Task: estimate the HSE06 result for SmTiO2N (space group #31) (remark: 4f levels left out).
Answer: theoretical smallest direct band-gap energy Eg,dir 2.76 eV

Task: estimate the r2SCAN result for lithiated spinel LiVO2.
Answer: theoretical smallest direct band-gap energy Eg,dir 0.41 eV

Q: What does HSE06 give for CsBa6Ru2Ir3O18 (space group #12)?
A: The theoretical smallest direct band-gap energy Eg,dir is 0.68 eV.

Task: estimate the HSE06 result for Ag4Hg4V3O12(AsO4) (space group #6).
Answer: theoretical smallest direct band-gap energy Eg,dir 2.91 eV and theoretical energy gap including spin-orbit interaction 2.64 eV

Task: estimate the PBE0 result for MnSc14HfO24 (space group #2).
Answer: theoretical smallest direct band-gap energy Eg,dir 4.82 eV, calculated density 4.34 g/cm3 and decomposition energy (negative if stable) 10 meV per atom

Task: estimate the HSE06 result for Ag2ZnSiO4 (space group #7).
Answer: theoretical smallest direct band-gap energy Eg,dir 2.33 eV and theoretical energy gap including spin-orbit interaction 2.18 eV

Task: estimate the HSE06 result for Ba5PtSe4 (space group #87).
Answer: theoretical smallest direct band-gap energy Eg,dir 3.10 eV and theoretical energy gap including spin-orbit interaction 2.86 eV

Task: estimate the r2SCAN result for Bi2O2Se (space group #139).
Answer: theoretical smallest direct band-gap energy Eg,dir 1.79 eV

Q: What does HSE06 give for Ba5Ti4O11(O2)2 (space group #12)?
A: The theoretical smallest direct band-gap energy Eg,dir is 2.95 eV.

Task: estimate the HSE06 result for AlGeTe (space group #166).
Answer: theoretical smallest direct band-gap energy Eg,dir 1.26 eV

Q: What does r2SCAN give for BaSr2Nb6F20 (space group #11)?
A: The theoretical smallest direct band-gap energy Eg,dir is 1.50 eV.

Task: estimate the HSE06 result for Ba4Sb2Te (space group #62).
Answer: theoretical smallest direct band-gap energy Eg,dir 1.48 eV and theoretical energy gap including spin-orbit interaction 1.45 eV

Task: estimate the HSE06 result for Cd(OH)Cl (space group #164).
Answer: theoretical smallest direct band-gap energy Eg,dir 3.46 eV

Task: estimate the HSE06 result for KCuIr2S4 (space group #160).
Answer: theoretical smallest direct band-gap energy Eg,dir 1.80 eV, theoretical energy gap including spin-orbit interaction 1.55 eV, calculated density 6.97 g/cm3 and decomposition energy (negative if stable) 83 meV per atom

Task: estimate the HSE06 result for Ga3BN4 (space group #8).
Answer: theoretical smallest direct band-gap energy Eg,dir 3.67 eV, theoretical energy gap including spin-orbit interaction 3.67 eV, calculated density 5.79 g/cm3 and decomposition energy (negative if stable) 281 meV per atom

Task: estimate the HSE06 result for Bi2Ge2S5 (space group #164).
Answer: theoretical smallest direct band-gap energy Eg,dir 0.98 eV

Task: estimate the HSE06 result for GaAlO3 (space group #33).
Answer: theoretical smallest direct band-gap energy Eg,dir 5.37 eV, calculated density 5.06 g/cm3 and decomposition energy (negative if stable) 12 meV per atom
Experimentally, GaAlO3 (alloy, R-3c) has a band gap of 6.45 eV (film, XPS energy-loss onset).

Task: estimate the HSE06 result for Y7As3Se6 (space group C2/m).
Answer: theoretical smallest direct band-gap energy Eg,dir 0.54 eV and theoretical energy gap including spin-orbit interaction 0.40 eV

Task: estimate the HSE06 result for KCuSnSe3 (space group #15).
Answer: theoretical smallest direct band-gap energy Eg,dir 0.90 eV and theoretical energy gap including spin-orbit interaction 0.84 eV
Experimentally, it has a band gap of 1.04 eV.

Task: estimate the HSE06 result for Sn3O2F2 (space group Pbcn).
Answer: theoretical smallest direct band-gap energy Eg,dir 1.30 eV and theoretical energy gap including spin-orbit interaction 1.30 eV

Q: What does HSE06 give for LiCu3Zr2O6 (space group C2/m)?
A: The theoretical smallest direct band-gap energy Eg,dir is 3.60 eV.

Task: estimate the HSE06 result for Cd5Al4S11 (space group #5).
Answer: theoretical smallest direct band-gap energy Eg,dir 3.27 eV

Q: What does HSE06 give for BaSm2WON4 (space group #140) (remark: 4f levels left out)?
A: The theoretical smallest direct band-gap energy Eg,dir is 2.07 eV and the theoretical energy gap including spin-orbit interaction is 2.07 eV.

Task: estimate the HSE06 result for CuMgAsO4 (space group #63).
Answer: theoretical smallest direct band-gap energy Eg,dir 2.81 eV and theoretical energy gap including spin-orbit interaction 2.04 eV